First-principles data

K5CoSeO2 [P4/mmm] by DD-r²SCANH → calculated band gap 2.92 eV
Zn2Ir2TiHfMg2 [P-4m2] by HSE → volume 15.9 Å³ per atom
Sn2TiSc3N2 [P3m1] by SevenNet-l3i5 (machine-learned potential) → energy of formation -1.28 eV per atom
Ni5Cu3 [Cmmm] by EAM (force field) → bulk modulus 159 GPa
CaBaGeS4 [P21/m], uniaxial [100] strain of -1% by PET-OMat-S (machine-learned potential) → energy relative to the unstrained cell 0.392 meV/atom, uniaxial stress, positive in tension -0.475 GPa
Zn5Cu4 [I4/mmm], +2% biaxial strain parallel to (001), zero out-of-plane strain by GGA-PBEsol → density of states within about 0.2 eV of the Fermi level 0.219 states/eV per atom, mean in-plane stress, positive in tension 4.659 GPa
Mg6Mo [Fm-3m] by GGA-PBEsol → bulk modulus 52 GPa
CuCoLa2O6 [R-3] by v2-sregTM → net moment 0.20 μB per atom
BiBr3 [P21/c], +1% uniaxial strain along [010], other dimensions held by vdW-DF2 → mean electron mass 0.67 electron masses
TaTiSi [P-62m] by PET-OMat-S (machine-learned potential) → elastic constant C44 111.5 GPa, Poisson's ratio (Hill average) 0.267, longitudinal speed of sound in a polycrystal 5.771 km/s, transverse speed of sound in a polycrystal 3.253 km/s, elastic Debye temperature 429.2 K
1T-TiS2 by r²SCAN+D3(BJ) → volume 19.0 Å³ per atom [observed: volume 19.14 Å³/atom (diffraction)]
Ga3Se2 [R-3m] by GGA-PBEsol → lowest optical phonon at the zone centre (negative if imaginary) 80.84 cm⁻¹
AgLuSrSSe2 [Cmcm] by SevenNet-0 (machine-learned potential) → energy of formation -1.53 eV per atom
B4PAsSb2 [Amm2] by GGA-PBEsol → energy of formation 0.17 eV per atom
YbLiS2 [R-3m] by GGA-PBEsol → lattice constant a 3.792 Å, lattice constant c 18.16 Å, density 5.380 g/cm³, mean distance to the nearest neighbour 2.660 Å [observed: a = 3.808 Å (tabulated as the in-plane octahedron edge)]
Bi2SrS4 [Cmcm] by r²SCAN+rVV10 → calculated band gap 1.28 eV
Mo5W2Ta [P42/mmc] by EAM (force field) → transverse speed of sound in a polycrystal 3.023 km/s, elastic Debye temperature 399.4 K
HgB2GeO6 [R-3] by r²SCAN → density 6.429 g/cm³, mean distance to the nearest neighbour 1.530 Å, lattice constant a 4.744 Å, lattice constant c 15.54 Å, mean distance from the Hg site to its 6 nearest neighbours 2.395 Å
Al4Pd5La [P4/mmm] by GGA-PBEsol → energy of formation -0.85 eV per atom
AuCu3PdDy [R3m] by MACE-MPA-0 (machine-learned potential) → shear modulus (Hill average) 37.55 GPa, Young's modulus (Hill average) 100.8 GPa, elastic constant C11 154.0 GPa, elastic constant C12 85.33 GPa, elastic constant C13 80.92 GPa, elastic constant C33 153.2 GPa
GaLiC4N4 [P-43m] by HSE (remark: without LO-TO splitting) → top optical phonon 2374 cm⁻¹
NaCs2SbClF5 [I4mm] by PET-OMat-S+D3(BJ) (machine-learned potential) → lowest optical phonon at the zone centre (negative if imaginary) 20.22 cm⁻¹
Mg6S5Te [R3] by r²SCAN → calculated smallest direct gap 3.369 eV
PbSrF6 [R-3] by GAM → mean electron mass 0.97 electron masses
Ruddlesden-Popper ZrBa2O4 by HSE → volume 16.8 Å³ per atom [observed: volume 17.16 Å³/atom (diffraction)]
Co3Nb [I4/mmm], under 6 GPa by PBEsol+SOC → density of states within about 0.2 eV of the Fermi level 1.121 states/eV per atom, largest spin moment on one atom 0.801 μB, largest orbital moment on one atom, in size 0.039 μB
Si2C3 [Imma] by r²SCAN+D3(BJ)-ATM → volume 11.1 Å³ per atom
GaSc4N5 [R-3m] by PET-OMat-S (machine-learned potential) (remark: without LO-TO splitting) → top optical phonon 652 cm⁻¹
Pd6MnZr [P4/mmm] by PET-OMat-S (machine-learned potential) → lowest optical phonon at the zone centre (negative if imaginary) 96.93 cm⁻¹
SnSr2O4 [P21/c], uniaxial strain ∥ [010]: +1.6%, transverse dimensions constant by GGA-PBEsol (remark: doubtful) → hole mass (harmonic mean over directions) 3.241 m_e
YInSe2 [C2/c], at the lattice parameters of InBiSe2 by r²SCAN → mean distance to the nearest neighbour 2.876 Å, mean distance from the Y site to its 2 nearest neighbours 2.821 Å
Mn2BaPSb [I4mm] by GGA-PBEsol → density 6.492 g/cm³, mean distance to the nearest neighbour 2.519 Å, lattice constant a 3.862 Å, lattice constant c 13.72 Å, mean distance from the Sb site to its 4 nearest neighbours 2.557 Å